| Crystal | Symmetry | Case | Method | Remark | Result | experiment |
|---|---|---|---|---|---|---|
| WMo3S8 | Pmm2 | neutral Mo vacancy (site 2 of 3), 24-atom cell, from the pure elements | PBE+D3(BJ) | - | defect formation enthalpy ΔH<sub>f</sub> 6.75 eV | - |
| HfS<sub>5</sub>SeSn<sub>2</sub> | P3m1, no. 156 | neutral point defect Hf<sub>i</sub>, 36-atom host supercell | DFT-LDA | - | total spin magnetic moment of the cell 0.000 μ_B; maximum local spin moment 0.000 μ_B | - |
| As<sub>2</sub>CaO<sub>6</sub> | P-31m, no. 162 | point defect Ge<sub>As</sub>, sublattice concentration 1/6 | r2SCAN meta-GGA | - | lattice constant a 4.871 Å; c-axis length 5.087 Å; ⟨d<sub>NN</sub>⟩ (dopant site, 6-fold coordination) 1.892 Å; change in cell volume per atom 0.569 % | - |
| (11-20) Ge<sub>2</sub>SeSnTe<sub>2</sub> surface | P3m1, no. 156 | slab thickness = 8.5 Å | DFT-LDA | - | VBM depth below vacuum 4.88 eV | - |
| (010) Fe<sub>2</sub>PSi surface | Pmc2<sub>1</sub>, no. 26 | slab thickness = 5.9 Å | DFT (PBEsol) | doubtful | mean density of states in a window of roughly ±0.2 eV centred on E<sub>F</sub> 1.420 states/eV per atom | - |
| (001) rutile GeO<sub>2</sub> surface | - | slab thickness = 7.2 Å | DFT (PBE) | - | calculated bandgap 0.64 eV | bulk GeO2 (rutile, P42/mnm): band gap 4.68 eV (10 K, optical absorption) |
| InGaAs2 | P3m1 | - | HSE06+D3(BJ) | - | calculated bandgap 0.16 eV | Ga0.5In0.5As (alloy, F-43m): band gap 0.75 eV |
| ordered MoTe<sub>0.5</sub>Se<sub>1.5</sub> | - | freestanding sheet | DFT (PBE) | doubtful | vacuum work function 4.67 eV | - |
| Ni<sub>3</sub>RuSi<sub>8</sub> | Pm-3m, no. 221 | - | DFT (PBEsol) | - | ΔH<sub>f</sub> -0.47 eV atom⁻¹ | - |
| ScAlO3 | R3c | (11-20) surface, 10.2 Å film | DFT (PBE) | - | VBM depth below vacuum 6.67 eV | - |
| Al<sub>3</sub>As<sub>6</sub>GaIn<sub>2</sub> | C2/m, no. 12 | - | DFT (PBE) | - | mean density of states in a window of roughly ±0.4 eV centred on E<sub>F</sub> 0.385 states/eV per atom | - |
| NbWSSe3 | P3m1 | I substituting for S, 1 in 4 | DFT (PBE) | - | mean density of states in a window of roughly ±0.4 eV centred on E<sub>F</sub> 0.356 states/eV per atom | - |
| (010) AsGa<sub>3</sub>P<sub>2</sub> surface | Cm, no. 8 | slab thickness = 17.5 Å | PBE+D3(BJ) | - | calculated smallest valence-to-conduction band gap at the same k-point 1.310 eV | - |
| (100) ordered Ga<sub>0.4</sub>Al<sub>0.6</sub>Sb surface | C2, no. 5 | slab thickness = 9.7 Å | DFT (PBE) | - | VBM depth below vacuum 4.57 eV | - |
| Sc3AlIn2N6 | C2/m | (100) surface, 14.1 Å film | DFT-LDA | - | electron affinity χ 4.10 eV | - |
| Pd2PtCo3O6 | C2/m | (100) surface, 9.8 Å film | DFT (PBEsol) | - | avg. NN distance r<sub>NN</sub> 1.897 Å; height difference between the highest and lowest nuclei in the film 8.507 Å; shortest nearest-neighbor distance 1.840 Å | - |